Task: estimate the r²SCAN result for CaFeIrC$_2$ in No. 8.
Answer: cell volume per atom 13.5 Å3/atom

Task: estimate the r²SCAN result for CaAu2InAl in P4/nmm.
Answer: cell volume per atom 21.8 Å3/atom

Q: What does r²SCAN give for MnInTiS$_3$ in No. 63?
A: The cell volume per atom is 19.5 Å3/atom.

Q: What does r²SCAN give for Sc$_5$CuIn$_3$ in No. 193?
A: The cell volume per atom is 22.1 Å3/atom.

Q: What does r²SCAN give for PtHg$_2$ in No. 123?
A: The cell volume per atom is 22.3 Å3/atom.
When it is measured, the volume is 21.33 Å³/atom (diffraction).

Q: What does r²SCAN give for YCu$_6$Ga$_6$ in No. 71?
A: The cell volume per atom is 14.3 Å3/atom.

Q: What does r²SCAN give for Sc$_3$Pd$_4$In$_4$ in No. 71?
A: The cell volume per atom is 19.7 Å3/atom.

Task: estimate the r²SCAN result for K$_2$Pd(SCN)$_4$ in No. 14.
Answer: cell volume per atom 20.4 Å3/atom
In experiments on it, the volume is 20.24 Å³/atom (diffraction).

Q: What does r²SCAN give for Ba$_2$O(OH)$_2$ in No. 12?
A: The cell volume per atom is 15.3 Å3/atom.

Q: What does r2SCAN+U give for TlU$_3$O$_9$ in No. 65?
A: The cell volume per atom is 18.0 Å3/atom.

Q: What does r²SCAN give for Ta$_3$InC$_2$ in No. 194?
A: The cell volume per atom is 14.0 Å3/atom.

Q: What does r2SCAN+U give for Bi$_2$MnPd$_3$O$_8$ in No. 2?
A: The cell volume per atom is 12.6 Å3/atom.

Task: estimate the r2SCAN+U result for Ba$_2$YCrO$_6$ in No. 225.
Answer: cell volume per atom 13.9 Å3/atom

Q: What does r2SCAN+rVV10 give for KAuS in No. 63?
A: The cell volume per atom is 26.3 Å3/atom.
As measured, KAuS (Cmcm) has a volume of 26.89 Å³/atom (diffraction).

Task: estimate the r²SCAN result for TlTa(AsO4)2 in P-3m1.
Answer: cell volume per atom 17.1 Å3/atom

Task: estimate the r²SCAN result for V$_{13}$Fe$_2$ in No. 2.
Answer: cell volume per atom 12.8 Å3/atom

Task: estimate the r²SCAN result for TaPd$_5$ in No. 12.
Answer: cell volume per atom 15.1 Å3/atom

Q: What does r2SCAN+rVV10 give for C14H12O5 in P-1?
A: The cell volume per atom is 9.1 Å3/atom.

Task: estimate the r2SCAN+rVV10 result for CeSeCl in No. 14.
Answer: cell volume per atom 29.6 Å3/atom

Q: What does r²SCAN give for Zr$_3$ZnIn$_2$ in No. 123?
A: The cell volume per atom is 20.7 Å3/atom.

Task: estimate the r2SCAN+rVV10 result for Ba2Mg2Sb3 in C2/m.
Answer: cell volume per atom 34.0 Å3/atom

Q: What does r²SCAN give for SrIrO$_4$ in No. 36?
A: The cell volume per atom is 13.2 Å3/atom.

Q: What does r²SCAN give for Sr2Ni2AsP in P-6m2?
A: The cell volume per atom is 20.7 Å3/atom.

Task: estimate the r²SCAN result for FeRhAs in No. 11.
Answer: cell volume per atom 13.8 Å3/atom